First-principles data

Within PBEsol, ScCoIr2B2 (Cccm) is found to have a bulk modulus of 262 GPa. Within LDA, Nb2V3Fe (R-3m) (+3% biaxial strain in the (0001) plane) is found to have a density of states within about 0.2 eV of the Fermi level of 0.959 states/eV per atom. Pb3ZnSe2Te2 (R3m) was studied in rev-vdW-DF2 (remark: doubtful: it includes the strain energy of another functional's geometry), where its formation energy equals -0.4 eV/atom. IrCo2Al3 (P4/mmm) was studied in HSE06, where its density of states within about 0.4 eV of the Fermi level equals 0.276 states/eV per atom, its spin polarisation near the Fermi level equals 2.05 % and its largest spin moment on one atom equals 0.964 μB. LaAu2Cu2 (I4/mmm) was studied in r2SCAN, where its density of states within about 0.2 eV of the Fermi level equals 0.419 states/eV per atom, its Drude plasma energy (mean over directions) equals 4.923 eV, its Drude plasma energy (in the basal plane) equals 4.934 eV, its Drude plasma energy (along c) equals 4.902 eV, its resistivity times mean free path, ρλ (mean over directions) equals 14.44 10⁻¹⁶ Ω m² and its resistivity times mean free path, ρλ (in the basal plane) equals 14.60 10⁻¹⁶ Ω m². LuSc3B8 (P6/mmm) was studied in PET-OMat-S (machine-learned potential), where its formation energy equals -0.8 eV/atom. Within MACE-MPA-0 (machine-learned potential), Y5Pb2O12 (C2/m) (same cell size and shape as Y5Ge2O12) (remark: without LO-TO splitting) is found to have a highest zone-center phonon of 696 cm-1. Within EAM (force field), Ni5Cu (P4/mmm) (remark: without LO-TO splitting) is found to have a highest zone-center phonon of 315 cm-1. Within PET-OMAD-S (machine-learned potential), SnSi3 (Cmcm) ((001) plane strained biaxially by -3%) is found to have an energy relative to the unstrained cell of 16.88 meV/atom and a mean in-plane stress, positive in tension of -3.826 GPa. Within SevenNet-l3i5+D3(BJ) (machine-learned potential), KAuO2 (C2/m) is found to have a bulk modulus of 50 GPa. K2MgCl2I2 (I4/mmm) was studied in PBE0-1/3, where its volume equals 32 Å³/atom. Ag3Cu (I4/mmm) was studied in r2SCAN+SOC, where its volume equals 16 Å³/atom. RbAlBr6 (P1) was studied in PBEsol, where its shear modulus (Hill average) equals 2.49 GPa, its Young's modulus (Hill average) equals 6.44 GPa, its Poisson's ratio (Hill average) equals 0.295, its longitudinal speed of sound in a polycrystal equals 1.630 km/s and its transverse speed of sound in a polycrystal equals 0.879 km/s. Within HISS, CuInTe2 (I-42d) is found to have a computed band gap of 1.5 eV. Measurements on it find a band gap of 0.95 eV. Sc2AuAl3 (Pmm2) was studied in HSE12s, where its computed band gap equals 0.0 eV. Ti2RhPtSi2 (P-6m2) was studied in HSE06, where its bulk modulus equals 204 GPa. Hg2Zn3S4Se (R3m) was studied in r2SCAN0, where its computed band gap equals 2.1 eV. Rb4GaBr5 (I4) was studied in PET-OMat-S (machine-learned potential), where its bulk modulus equals 11 GPa. Al4SeS5 (P1) was studied in r2SCAN+rVV10, where its volume equals 22 Å³/atom. 2H-SnS2 (P-3m1) ((10-10) plane strained biaxially by +1.6%) was studied in BEEF-vdW (remark: without LO-TO splitting), where its highest zone-center phonon equals 326 cm-1. When unstrained SnS2 (P-3m1) is measured, the highest zone-centre phonon is 339 cm⁻¹ (single crystal, room-temperature far-infrared reflectivity). Within PET-OMAD-S (machine-learned potential), AgCu5 (P4/mmm) (under uniaxial strain of +0.75% in the [110] direction) is found to have a lowest optical phonon at the zone centre (negative if imaginary) of 79.90 cm⁻¹. CuAlSnS4 (I-4) was studied in r2SCAN+SOC, where its volume equals 22 Å³/atom. Within rVV10, Ag2Ga2SSe3 (R3m) (same cell size and shape as In2Ga2SSe3) is found to have a density of states within about 0.2 eV of the Fermi level of 0.798 states/eV per atom. MgHg3S2Te2 (R3m) was studied in r2SCAN+rVV10, where its volume equals 30 Å³/atom. Mg2Pd3Sn (P-3m1) was studied in PET-OMAD-S (machine-learned potential), where its bulk modulus equals 111 GPa. Within WC, Ti3Mg2 (R-3m) (biaxially strained by -2.4% in the (0001) plane, cell otherwise fixed) is found to have a magnetic moment of 0.4 μB/atom. pseudobrookite Ga2TiO5 was studied in HSE06, where its computed band gap equals 4.6 eV. Zr2Ge (I4/mcm) was studied in optB86b-vdW (remark: doubtful: it includes the strain energy of another functional's geometry), where its formation energy equals -0.8 eV/atom. Mg2Cd3Te5 (R3m) (-3% biaxial strain in the (10-10) plane) was studied in LAK, where its computed band gap equals 1.8 eV. As measured, Cd0.6Mg0.4Te (alloy, F-43m) has a band gap of 2.35 eV (film, 5 K). Ti2W2CN (Imm2) was studied in SG4, where its density of states within about 0.2 eV of the Fermi level equals 0.647 states/eV per atom. Within r2SCAN, In6WO12 (R-3) ((0001) plane strained biaxially by -1.5%) is found to have a volume of 12 Å³/atom. When unstrained In6WO12 (R-3) is measured, the volume is 12.19 Å³/atom (diffraction). Cd2Mn5Te7 (R3m) was studied in MACE-MPA-0 (machine-learned potential) (remark: not the ground state), where its formation energy equals -0.2 eV/atom.